First-principles data

In the lab, Cl6Cs2Zr (Fm-3m) shows an optical gap of 4.77 eV (nanostructure, UV-visible absorption onset). Calculations on vacancy-ordered double perovskite Cl₆Cs₂Zr with PBE0 yield an E_g^PBE0 of 5.71 eV.

With PBE0, we obtain for BaK₂O₂ (space group No. 164) an E_g^PBE0 of 4.48 eV.

With PBE0, we obtain for Ni₇O₈ (space group No. 225) an E_g^PBE0 of 3.26 eV.

Calculations on AlEuF₆Li (space group No. 14) with PBE0 yield an E_g^PBE0 of 4.28 eV.